Calculated properties

We ran r²SCAN on vanadium-site Fe in VMoPtNi (Pmmm, No. 47) (1-in-8 replacement) and found that its density of electronic states g(E) within roughly 0.4 eV on either side of the Fermi level is 0.788 states/eV per atom, its spin polarization ratio near the Fermi energy is 3.75 %, its net spin magnetic moment per cell is 5.456 μB and its maximum site-projected spin moment is 3.019 μB.
We ran BEEF-vdW on Ga-site Tl (4-fold site) in Sr₂Rh₄ZnGa₃ (C222, No. 21) (1-in-9 replacement) and found that its density of electronic states g(E) within roughly 0.4 eV on either side of the Fermi level is 0.386 states/eV per atom.
When the (11-20) surface of La2CoNiO6 (R-3) (10.9 Å film) is calculated with vdW-DF-cx (remark: doubtful), the WF is 5.18 eV.
We ran rVV10 on a sheet of Hf3VSe6Te2 (Pm) (2 layers) and found that its cleavage energy is 0.42 J/m².
We ran GGA-PBEsol on Co-site Fe in Sr₃CoC₃N₃ (P6₃/m, No. 176) (1-in-4 replacement) and found that its calculated largest eigenvalue gap in the neighborhood of the Fermi level is 0.867 eV and its calculated energy gap between occupied and unoccupied states is 0.000 eV.
We ran PET-OMAD-S (machine-learned potential) on Ga₇N₃SbAs₃ (R3, No. 146) and found that its aggregate shear-wave velocity VS is 2.927 km/s and its elastic Debye temperature θD is 373.5 K.
When Li2O (P42/mnm) is calculated with HISS, the calculated band gap is 5.97 eV. In experiments on Li2O (Fm-3m), the band gap is 8.0 eV.
We ran r²SCAN+D3(BJ) on a neutral Sb vacancy (site 3 of 4) in Sb8Se3 (C2/m) (44-atom cell, Se-rich) and found that its E_form is 0.14 eV.